Compound	Symmetry	System	Theory	Remark	Result	lab value
TiO2(B)	C2/m	+3.6% uniaxial strain along [010]	DFT-PBE	-	hole conductivity effective mass (directional harmonic mean) 3.365 m_e; E_strained − E_unstrained 10.38 meV per atom; uniaxial stress (+ tensile, − compressive) 7.689 GPa	unstrained TiO2 (anatase, I41/amd): hole mass 0.8 m_e
ordered Na₀.₅Li₀.₅NbO₃	No. 146	-	DFT-PBE	-	atomic volume 11.8 Å³/atom	-
YScInN3	P3m1	-0.8% biaxial strain in the (11-20) plane	DFT-PBEsol	-	E_strained − E_unstrained 2.216 meV per atom; average in-plane stress (σxx + σyy)/2 (tensile > 0) -3.187 GPa	-
ordered GaSe₀.₇₅S₀.₂₅	No. 6	-	PBE+D3(BJ)	-	bulk elastic modulus 32 GPa	-
rhombohedral perovskite Br₃CsGe	-	biaxially strained by -1% in the (0001) plane	DFT-PBE	doubtful	c-axis length 10.51 Å; strain component in the direction normal to (0001) 1.187 %	unstrained Br3CsGe (R3m): a = 7.905, c = 9.976 Å (powder X-ray diffraction)
ordered MoSe₁.₅Te₀.₅	No. 156	-	HSE06@PBE	-	calculated band-gap energy 1.00 eV	MoSe1.5Te0.5 (alloy, P63/mmc): optical gap 1.42 eV (1 layer, photoluminescence peak)
NbMoRuCo	Pmmm	+2.4% biaxial strain in the (001) plane	DFT (LDA)	-	calculated band-gap energy 0.00 eV	-
F₈MnNi₃	No. 10	-	LAK	-	largest local magnetic moment (spin contribution) 4.572 Bohr magnetons	-
Ca₃O₇Ru₂	No. 139	-	DFT-PBE	-	E_f -1.92 eV per atom	-
Ge₄LaPt₄Y	No. 99	-	DFT-PBEsol	-	total density of states (TDOS) at EF 0.553 states/eV per atom	-
CaO₃Ta	No. 221	-	SevenNet-l3i5 (machine-learned potential)	-	atomic volume 13.0 Å³/atom	-
ordered In₀.₅Ga₀.₅Te	-	two-dimensional crystal	DFT-PBE	-	VBM depth below vacuum 5.34 eV	-
BaPbZr2O6	Amm2	-	DFT-PBEsol	-	electron effective mass m* 0.65 m_e	-
ordered Mg₀.₇₅Zn₀.₂₅Se	No. 123	-	optB88-vdW	-	hole conductivity effective mass (directional harmonic mean) 0.523 m_e; Voigt–Reuss–Hill shear modulus 41.88 GPa; E_Hill 102.4 GPa; elastic stiffness constant C11 116.7 GPa; elastic stiffness constant C12 27.96 GPa	-
HfZrSe4	-	sheet, +2.4% uniaxial strain in its plane, at right angles to a shortest lattice vector	MACE-MPA-0+D3(BJ) (machine-learned potential)	-	E_strained − E_unstrained 4.665 meV per atom; σ2D (uniaxial, tensile positive) 1.487 N/m	-
ordered VSe₁.₅Te₀.₅	-	two-dimensional crystal, biaxial strain ε∥ = +1.2%	DFT-r2SCAN	-	net spin moment 0.33 μB/atom	-
marcasite FeTe₂	No. 58	-	DFT-PBEsol	-	atomic volume 20.4 Å³/atom	volume 21.44 Å³/atom (diffraction)
ordered In₀.₅Ga₀.₅P	No. 156	-	DFT-PBEsol	doubtful	E_f -0.27 eV per atom	-
Ag₄In	No. 187	-	SevenNet-l3i5 (machine-learned potential)	-	Voigt–Reuss–Hill shear modulus 12.37 GPa; E_Hill 35.13 GPa; elastic stiffness constant C11 90.76 GPa; elastic stiffness constant C12 72.35 GPa; elastic stiffness constant C13 58.61 GPa; elastic stiffness constant C33 95.48 GPa	-
Pb₂S₆SnTi	No. 38	at 2 gigapascals	PET-MAD-S 1.6 (machine-learned potential)	-	atomic volume 23.6 Å³/atom	-
Co₂NiRuSi₈	No. 47	biaxially strained by +1.5% in the (001) plane	DFT-r2SCAN	doubtful	E_strained − E_unstrained 4.517 meV per atom	-
O₄TaTi	No. 115	-	DFT-PBE	-	N(E) within ~0.2 eV of EF 0.709 states/eV per atom; spin polarization near the Fermi level 84.18 %; largest local magnetic moment (spin contribution) 0.702 Bohr magnetons	-
C₇GePb₂Si₆	No. 156	-	MACE-MPA-0 (machine-learned potential)	-	atomic volume 13.6 Å³/atom	-
AgORb	No. 139	-	PBE+D3(BJ)	-	electron effective mass m* 0.51 m_e	-